Calculated properties

Within HSEsol, NaCuMnSe2 [No. 8] is found to have a computed widest gap near the Fermi level of 1.669 eV, a computed gap between filled and empty levels of 1.669 eV and a largest spin moment on one atom of 4.376 μB.
Within r2SCAN, Cu substituting for Cd in Rb2MgCdF6 [Fm-3m] (1 in 4) (remark: doubtful) is found to have a computed widest gap near the Fermi level of 2.862 eV.
Within sX-LDA, InAl2P2As [No. 8] is found to have a computed widest gap near the Fermi level of 1.822 eV and a computed gap between filled and empty levels of 1.822 eV.
A neutral Se vacancy (2-fold site) in Al5As3Se3 [Pm] (33-atom cell) was studied in LDA, where its computed widest gap near the Fermi level equals 1.135 eV and its computed gap between filled and empty levels equals 1.135 eV.
A Pb substitutional on Ga (PbGa) (site 2 of 2) in Ga4Al3P7 [No. 44] (substitution level 1/8) was studied in HSE06, where its computed widest gap near the Fermi level equals 1.210 eV and its computed gap between filled and empty levels equals 0.000 eV.
Within r2SCAN, a S substitutional on Br (SBr) (next to 2 Th) in a sheet of SrThBr6 (substitution level 1/24) is found to have a computed widest gap near the Fermi level of 1.840 eV and a computed gap between filled and empty levels of 0.837 eV.
Within PBEsol, Cs2Li2ThSe4 [No. 12] is found to have a computed widest gap near the Fermi level of 1.958 eV and a computed gap between filled and empty levels of 1.958 eV.
A Ni substitutional on Zn (NiZn) in ecandrewsite (ZnTiO3) (substitution level 1/8) was studied in r2SCAN, where its computed widest gap near the Fermi level equals 2.720 eV and its computed gap between filled and empty levels equals 2.720 eV. Experimentally, undoped ZnTiO3 (R-3) has a band gap of 3.1 eV.
Within HSE06, V substituting for Cr in SrCrO4 [I41/a] (12.5% V) is found to have a computed widest gap near the Fermi level of 2.873 eV, a computed gap between filled and empty levels of 0.879 eV, a net spin moment of the cell of 1 μB and a largest spin moment on one atom of 0.252 μB. In experiments on SrCrO4 (P21/c), the optical gap is 2.45 eV (taken as an indirect gap, at an unstated temperature, by optical absorption, on a single crystal).
Within MN12-SX, InGa3Al4As8 [No. 6] is found to have a computed widest gap near the Fermi level of 1.588 eV and a computed gap between filled and empty levels of 1.588 eV.
P substituting for Ti in Ruddlesden–Popper Sr3Ti2O7 [I4/mmm] (1 in 8) was studied in HSE06, where its computed widest gap near the Fermi level equals 3.459 eV and its computed gap between filled and empty levels equals 0.000 eV. Measurements on undoped Sr3Ti2O7 (I4/mmm) find a band gap of 3.44 eV (powder, 295 K, diffuse reflectance).
Within PBEsol, Cd2ZnS2Se [No. 8] (remark: doubtful: it relaxed to a cell whose proportions differ from the given one's by over 8%) is found to have a computed widest gap near the Fermi level of 0.816 eV and a computed gap between filled and empty levels of 0.816 eV.